Simulation summary

V2Pd3 (No. 139), +3% uniaxial strain along [110] / GGA-PBEsol / V/N 13.9 Å³/atom
niobium diselenide (NbSe2) (No. 194) / GFN1-xTB (tight binding) / V/N 17.4 Å³/atom; vs expt.: NbSe2 (P-6m2): volume 21.56 Å³/atom (diffraction)
FeTi2S4 (No. 227) / GGA-PBEsol / V/N 17.1 Å³/atom
C4H21NO6 (No. 11), at 0.5 GPa / r²SCAN+D3(BJ) (remark: doubtful: two programs disagree under rVV10) / V/N 7.4 Å³/atom; vs expt.: C4H21NO6 (P21/m) at ambient pressure: volume 8.33 Å³/atom (150 K, diffraction)